| Crystal | Space group | Case | Theory | Result | experimental value |
|---|---|---|---|---|---|
| CuPdTi2 | P4/mmm | in the Sc2PdCu lattice | PBEsol+SOC | density of states within about 0.2 eV of the Fermi energy 1.378 states/eV per atom; highest spin moment of any atom 0.468 Bohr magnetons; largest magnitude of the atomic orbital moment μL 0.004 Bohr magnetons | - |
| Al2CaSrSi2O8F2 | C2 | - | DFT-PBEsol | effective mass of electrons 0.45 m0 | - |
| SnSe | P3m1 | -1.2% (0001) biaxial strain | r²SCAN+rVV10 | (0001) out-of-plane strain 1.558 % | - |
| TiCu3 | Fm-3m | - | EAM (force field) | softest optical mode frequency at q = 0 (negative if unstable) 172.5 1/cm | - |
| SnSi2Ge3N8 | Pm | - | r²SCAN+D3(BJ)-ATM | average electronic part of the relative permittivity 4.668; orientationally averaged refractive index in the long-wavelength limit 2.161 | - |
| AgInTe2 | I-42d | at 2 GPa | DFT-PBEsol | volume per atom 31.7 Å^3/atom | AgInTe2 (I-42d) at ambient pressure: volume 33.02 Å³/atom (diffraction) |
| As3AlN3P | P3m1 | - | DFT-HSE06 | E_f 0.34 eV/atom | - |
| MnSb2 | I4/mcm | - | DFT-PBEsol | elastic stiffness c33 141.8 GPa; elastic stiffness c44 16.78 GPa; highest spin moment of any atom 2.789 Bohr magnetons; polycrystalline Poisson's ratio ν (Hill average) 0.306; polycrystalline longitudinal elastic wave velocity vl 3.663 km/s; polycrystalline shear wave velocity 1.936 km/s | MnSb2 (Pnnm): ordered moment 2.7 μB (for Mn, 4 K, powder neutron diffraction) |